ScV$_{3}$As$_{5}$ (space group #189); revPBE; DOS near E$_{F}$ (about ±0.2 eV): 0.798 states/eV per atom; spin polarization P close to the Fermi level: 40.77 %; max. atomic spin moment m$_{s}$: 1.089 μB
TiSnO (space group #156); MACE-MPA-0 (machine-learned potential) (remark: doubtful: it relaxed to a cell whose proportions differ from the given one's by over 8%); Voigt–Reuss–Hill shear modulus: 18.03 GPa; VRH Young's modulus: 48.67 GPa; single-crystal elastic constant C11: 130.3 GPa; single-crystal elastic constant C12: 75.20 GPa; single-crystal elastic constant C13: 13.48 GPa; single-crystal elastic constant C33: 70.65 GPa
Mo₂TiWS₈ (space group #187); rev-vdW-DF2; cell length a: 3.202 Å; unit-cell edge length c: 24.49 Å; density ρ: 5.195 g/cm³; mean distance to the closest neighbouring atom: 2.415 Å
CdNiSeTe (space group Cm); DFT (PBEsol); DOS near E$_{F}$ (about ±0.4 eV): 0.707 states/eV per atom
MgTa$_{2}$O$_{6}$ (space group #65); RPBE; electron effective mass m*: 0.96 m_e
ZrSi$_{3}$O$_{8}$ (space group #42), -1% uniaxial strain along [001]; rigid-ion Morse (force field); cell volume per atom: 21.1 Å³/atom
W$_{3}$Ag (space group #10), at 2.5 GPa; DFT (PBE); cell volume per atom: 16.3 Å³/atom
LaScAl$_{2}$O$_{6}$ (space group #121); AM05; directional harmonic mean hole mass ⟨1/m$_{h}$*⟩⁻¹: 1.039 m_e
AgTe (space group #216); PET-MAD-S 1.6 (machine-learned potential); cell volume per atom: 30.6 Å³/atom; vs expt.: AgTe (Pnma): volume = 25.74 Å³/atom (diffraction)
MoTe$_{2}$, isolated sheet, +1.5% biaxial strain in its plane; HSE06 hybrid DFT; ionisation energy: 5.30 eV
Ta$_{2}$CSi (space group #166); DFT (PBEsol); cell volume per atom: 13.8 Å³/atom
CdGeO$_{2}$Cl$_{2}$ (space group #25); PBE+D3(BJ); cell volume per atom: 17.5 Å³/atom